{"formula": "monoclinic InGa₅AlSb₇", "sg": "Cm, #8", "case": "germanium replacing antimony (site 4 of 7), 1 out of 21", "xc": "r2SCAN meta-GGA", "cell parameter a [Å]": 7.549, "unit cell dimension b [Å]": 4.359, "lattice constant c [Å]": 25.14, "average nearest-neighbor distance at the 4-coordinate dopant site [Å]": 2.512, "relative variation of the volume per atom [%]": -1.220}
{"formula": "tetragonal MgLa₂Pd₃As₄", "sg": "P4̄m2, #115", "case": "lithium replacing magnesium, 1 out of 4", "xc": "r2SCAN meta-GGA", "cell parameter a [Å]": 4.432, "lattice constant c [Å]": 10.29, "average nearest-neighbor distance at the 4-coordinate dopant site [Å]": 2.622, "relative variation of the volume per atom [%]": -0.713}
{"formula": "RhPtPd₂Ga₂", "case": "slab cut parallel to the (110) plane, ca. 7 Å thick, in the ordered crystal's own setting", "xc": "DFT (PBEsol)", "cell parameter a [Å]": 5.453, "unit cell dimension b [Å]": 8.711, "average distance from each atom to its closest neighbor [Å]": 2.469, "thickness t measured between outermost atomic centres [Å]": 5.943}
{"formula": "delafossite AgInO₂", "sg": "R3̄m, #166", "xc": "DFT (PBEsol)", "cell parameter a [Å]": 3.283, "lattice constant c [Å]": 18.82, "ρ [g/cm³]": 7.225, "average distance from each atom to its closest neighbor [Å]": 2.091, "mean nearest-neighbour (NN) distance of oxygen for a coordination number of 4 [Å]": 2.149, "experimental value": "a = 3.277, c = 18.878 Å (diffraction)"}
{"formula": "tetragonal MgTa₂O₆", "sg": "P4₂/mnm, #136", "case": "hydrogen replacing oxygen (site 2 of 2), 1 out of 24", "xc": "r2SCAN meta-GGA", "cell parameter a [Å]": 4.724, "lattice constant c [Å]": 9.227, "average nearest-neighbor distance at the 3-coordinate dopant site [Å]": 2.149, "relative variation of the volume per atom [%]": 0.395}
{"formula": "rhombohedral In₃Ga₂As₂Sb₃", "sg": "R3m, #160", "xc": "r2SCAN meta-GGA", "cell parameter a [Å]": 4.393, "lattice constant c [Å]": 53.82, "ρ [g/cm³]": 5.534, "average distance from each atom to its closest neighbor [Å]": 2.619, "min. internuclear distance [Å]": 2.460}
{"formula": "In3AlP4", "sg": "I-42m", "case": "Pb substituting for In (site 1 of 2), 1 in 12", "xc": "r2SCAN meta-GGA", "cell parameter a [Å]": 5.818, "lattice constant c [Å]": 11.62, "average nearest-neighbor distance at the 4-coordinate dopant site [Å]": 2.705, "relative variation of the volume per atom [%]": 1.372}
{"formula": "Sc3BSn", "sg": "R-3m", "xc": "r2SCAN meta-GGA", "cell parameter a [Å]": 6.574, "lattice constant c [Å]": 8.048}
{"formula": "monoclinic Sn₂ZrS₆", "sg": "C2/m, #12", "xc": "rev-vdW-DF2", "cell parameter a [Å]": 6.365, "unit cell dimension b [Å]": 3.675, "lattice constant c [Å]": 17.53, "ρ [g/cm³]": 4.220, "average distance from each atom to its closest neighbor [Å]": 2.584, "mean nearest-neighbour (NN) distance of zirconium for a coordination number of 6 [Å]": 2.570}
{"formula": "tetragonal CuGaAl", "sg": "P4/nmm, #129", "xc": "r2SCAN meta-GGA", "cell parameter a [Å]": 4.074, "lattice constant c [Å]": 5.679, "ρ [g/cm³]": 5.646, "average distance from each atom to its closest neighbor [Å]": 2.480, "min. internuclear distance [Å]": 2.474}
{"formula": "wurtzite-stannite Cu₂HgGeS₄", "sg": "Pmn2₁, #31", "case": "silicon replacing germanium, 1 out of 4", "xc": "r2SCAN meta-GGA", "cell parameter a [Å]": 7.681, "unit cell dimension b [Å]": 6.520, "lattice constant c [Å]": 6.303, "average nearest-neighbor distance at the 4-coordinate dopant site [Å]": 2.153, "relative variation of the volume per atom [%]": -0.852}
{"formula": "InGaSb2", "sg": "Pm", "xc": "r2SCAN meta-GGA", "cell parameter a [Å]": 7.775, "unit cell dimension b [Å]": 4.487, "lattice constant c [Å]": 11.01}